{"formula": "bismuthinite (bismuth sulfide)", "case": "+3% biaxial strain in the (100) plane", "xc": "LDA", "electron effective mass m* [m0]": 0.41, "lab value": "Bi2S3 (Pnma): electron mass 0.76 m_e (polycrystal, 3.4e+19 carriers per cm³, 295 K)"}
{"formula": "Ga1 In1 S3", "sg": "P6_1", "case": "at 4.5 GPa", "xc": "SCAN", "remark": "doubtful", "electron effective mass m* [m0]": 0.24}
{"formula": "C5 Fe1 Se5", "sg": "C2/c", "xc": "r²SCAN", "electron effective mass m* [m0]": 2.92}
{"formula": "rubidium calcium hydride (RbCaH3)", "sg": "Pm-3m", "case": "+2.4% biaxial strain in the (001) plane", "xc": "LDA", "remark": "doubtful", "electron effective mass m* [m0]": 0.49}
{"formula": "ordered KTe0.75Se0.25", "sg": "Pm", "xc": "r²SCAN", "remark": "doubtful", "electron effective mass m* [m0]": 0.84}
{"formula": "As1 Ba1 O6 Sb1", "sg": "P312", "xc": "LDA", "electron effective mass m* [m0]": 0.43}
{"formula": "Br2 Cl2 Cs1 Lu1", "sg": "R3m", "case": "at 2 GPa", "xc": "PBEsol", "remark": "doubtful", "electron effective mass m* [m0]": 1.33}
{"formula": "K2HfClBr5", "sg": "I4mm", "xc": "PBEsol", "remark": "doubtful", "electron effective mass m* [m0]": 1.12}
{"formula": "Ir2Sn2SeS", "sg": "Pc", "case": "+2.4% biaxial strain in the (010) plane, other dimensions held", "xc": "r²SCAN+rVV10+SOC", "electron effective mass m* [m0]": 1.76}
{"formula": "Cd2 Mg3 S2 Te3", "sg": "Cm", "xc": "MGGAC", "electron effective mass m* [m0]": 0.26}
{"formula": "Al1 Lu2 O6 Sc1", "sg": "C2/m", "case": "-1.5% uniaxial strain along [010]", "xc": "PBEsol", "electron effective mass m* [m0]": 0.56}
{"formula": "sulfur (S)", "sg": "C2/c", "case": "+4.5% shear strain between [010] and [001]", "xc": "HSE06+D3", "electron effective mass m* [m0]": 0.53}